According to PBEsol, a (110)-oriented surface of Co3Fe2Ni (space group Pmm2) (thickness t = 8.1 Å) has a net magnetic moment of 1.80 μB per atom.

According to PBE, the (001) surface of B20 MnSi (space group P213) (4.5 Å film) has a net magnetic moment of 1.11 μB per atom.

At the AM05 level, a (100)-oriented surface of TiVO4 (space group Cmmm) (thickness t = 6.5 Å) shows a net magnetic moment of 0.17 μB per atom.

At the PBE level, a (010)-cut slab of FeB4 (approx. thickness 8 Å, P instead of the outermost B) shows a net magnetic moment of 0.12 μB per atom.

At the PBEsol level, Na2LiNi3O6 (space group P-1) shows a net magnetic moment of 0.25 μB per atom.

According to PBE, antiperovskite Gd3AlC has a net magnetic moment of 4.25 μB per atom.

At the r2SCAN level, MnAu4 (space group I4/m) shows a net magnetic moment of 0.86 μB per atom. Experimentally, it has a saturation moment per atom of 0.83 μB (macroscopic magnetization).

According to PBE, a (110)-oriented surface of D03 Fe3Al (thickness t = 6.1 Å) has a net magnetic moment of 1.75 μB per atom.

At the PBE level, a (0001)-oriented surface of RuCo2 (space group P-3m1) (thickness t = 12.5 Å) shows a net magnetic moment of 1.10 μB per atom.

According to PW91, a 2D sheet of H4FeMnO4 (space group P2/m) (number of layers: 2) (remark: not the ground state) has a net magnetic moment of 0.90 μB per atom.

At the PBE level, a (110)-oriented surface of CoRu (space group P4/mmm) (thickness t = 10.8 Å) (remark: doubtful) shows a net magnetic moment of 0.40 μB per atom.

At the r2SCAN level, a (11-20)-oriented surface of AlB2-type CrB2 (thickness t = 4.4 Å) shows a net magnetic moment of 0.29 μB per atom.

At the PBE level, Ni2H (space group R-3m) shows a net magnetic moment of 0.14 μB per atom.

At the PBE+D3(BJ) level, a 2D sheet of VSn2S6 (space group C2/m) (number of layers: 2) shows a net magnetic moment of 0.11 μB per atom.

According to LDA, a (001)-cut slab of GdSb (approx. thickness 9 Å, Y instead of the outermost Gd) has a net magnetic moment of 1.17 μB per atom.

At the PBE level, a (001)-oriented surface of Fe2CoO3 (space group I4/mmm) (thickness t = 6.3 Å) shows a net magnetic moment of 1.83 μB per atom.

At the PBE level, Fe3Co2Pt (space group P2/m) shows a net magnetic moment of 2.06 μB per atom.

At the r2SCAN level, CoPd5I2 (space group I4/mmm) shows a net magnetic moment of 0.53 μB per atom.

According to PBE, a (11-20)-oriented surface of CdMnSeTe (space group R3m) (thickness t = 6.5 Å) (remark: not the ground state) has a net magnetic moment of 1.25 μB per atom.

According to r2SCAN, a (001)-oriented surface of TiAu2 (space group I4/mmm) (thickness t = 16.9 Å) has a net magnetic moment of 0.28 μB per atom.

At the vdW-DF-C09 level, L12 Ni3Fe (space group Pm-3m) shows a net magnetic moment of 1.17 μB per atom. When it is measured, the saturation moment per atom is 1.183 μB (magnetic induction).

At the PBE level, IrCoAl2 (space group P4/mmm) shows a net magnetic moment of 0.06 μB per atom.

According to LDA, a sheet of O1-CoO2 (space group P-3m1) (2 layers) has a net magnetic moment of 0.29 μB per atom.

At the r2SCAN level, a (10-10)-cut slab of TiS (approx. thickness 8 Å, Se instead of the outermost S) shows a net magnetic moment of 0.33 μB per atom.